Computed values

[r2SCAN+SOC] Cu2GeSTe2 (Imm2), (100) surface, 8.3 Å film: theoretical band-gap energy = 0.0 eV
[HISS] Mn2FeB2 (P4/mbm), (101) surface, 6.4 Å film: theoretical band-gap energy = 0.0 eV
[r2SCAN] CaPdPtGe2 (I-4m2): theoretical band-gap energy = 0.0 eV
[AM05] Mg2AgF5 (No. 63): theoretical band-gap energy = 2.2 eV
[PBEsol] Rh3NiGa2 (No. 123): theoretical band-gap energy = 0.0 eV
[r2SCAN+rVV10] AgGaO2 (Pna21), (100) surface, 5.5 Å film: theoretical band-gap energy = 1.0 eV; vs experimental value: bulk AgGaO2 (Pna21): band gap = 2.2 eV (powder)
[r2SCAN] RuCuAl4 (P4/nbm): theoretical band-gap energy = 0.0 eV
[HISS] ordered In0.25Ga0.75As0.25Sb0.75(11-20) slab (No. 160), t_film = 10.8 Å: theoretical band-gap energy = 1.3 eV